Calculated properties

FePd (R-3m) | r²SCAN | total magnetic moment per atom 1.67 μB per atom [expt.: Fe0.5Pd0.5 (alloy, Fm-3m): saturation moment per atom = 1.604 μB]
Co3Mn (P4/mmm), +1% biaxial strain in the (001) plane | revPBE | total magnetic moment per atom 2.17 μB per atom [expt.: unstrained Co0.75Mn0.25 (alloy, Fm-3m): saturation moment per atom = 0.5 μB (magnetisation)]
MnO2 (I4/m), spins ferromagnetic | revPBE | total magnetic moment per atom 1.00 μB per atom
Cr3Mn3Na4O12 (F222) | PBE+U | total magnetic moment per atom 0.86 μB per atom
FeLaO3 (R-3c) | PBEsol | total magnetic moment per atom 0.57 μB per atom [expt.: FeLaO3 (orthorhombic perovskite, Pnma): saturation moment per atom = 0.0088 μB (single crystal, in a saturating field, weak ferromagnetic moment of canted antiferromagnet)]
AuCoCs2F6 (Fm-3m), on the lattice of Cs2AgCoF6 | PBEsol | total magnetic moment per atom 0.28 μB per atom
Fe4N (R-3m) | LDA | total magnetic moment per atom 1.11 μB per atom [expt.: Fe4N (cubic, Pm-3m): saturation moment per atom = 1.78 μB (low temperature)]
Co7Ir3 (P3m1), at 2.5 GPa | LDA | total magnetic moment per atom 1.10 μB per atom
Fe3Mn (Cmmm) | r²SCAN | total magnetic moment per atom 1.93 μB per atom
CoK2NiO3 (C2/c) | r²SCAN | total magnetic moment per atom 0.00 μB per atom
FeRe2CSn (P4/mmm) | revPBE (remark: not the ground state) | total magnetic moment per atom 0.31 μB per atom
CsCl-type MnPd, +1% biaxial strain in the (001) plane | SCAN | total magnetic moment per atom 0.00 μB per atom
CsFe2Se3 (Cmcm) | r²SCAN (remark: not the ground state) | total magnetic moment per atom 1.12 μB per atom
O3RuSr (Imma) | PBE | total magnetic moment per atom 0.39 μB per atom [expt.: O3RuSr (orthorhombic perovskite, Pnma): saturation moment per atom = 0.32 μB (single crystal, magnetization)]
Co3Cu (P-6m2), +3.38% shear strain between [1-100] and [0001] | r²SCAN | total magnetic moment per atom 1.34 μB per atom
C15 Fe2Zr (Fd-3m), -1.5% uniaxial strain along [110] | optB88-vdW | total magnetic moment per atom 0.91 μB per atom [expt.: unstrained Fe2Zr (Fd-3m): net moment = 1.05 μB/atom (at 4.2 K)]
Co8MoNb2Ta (R3m), +2% biaxial strain in the (0001) plane | RPBE | total magnetic moment per atom 0.22 μB per atom
CFeV (P3m1), at 4 GPa | PBE | total magnetic moment per atom 0.35 μB per atom
Mn3GaN (P4/mmm), +3% biaxial strain in the (001) plane, other dimensions held | PBEsol (remark: not the ground state) | total magnetic moment per atom 0.00 μB per atom
F12MnNi3Rb2 (R-3m) | r²SCAN | total magnetic moment per atom 0.50 μB per atom
F2V (P42/mnm), +1% biaxial strain in the (001) plane, other dimensions held | TPSS | total magnetic moment per atom 1.00 μB per atom
Co3Ga2Mn3 (P-4m2) | LDA | total magnetic moment per atom 1.20 μB per atom
KO3V (Pbcm) | r²SCAN | total magnetic moment per atom 0.00 μB per atom
F12Fe3MgRb2 (C2/m) | PBE+U | total magnetic moment per atom 0.22 μB per atom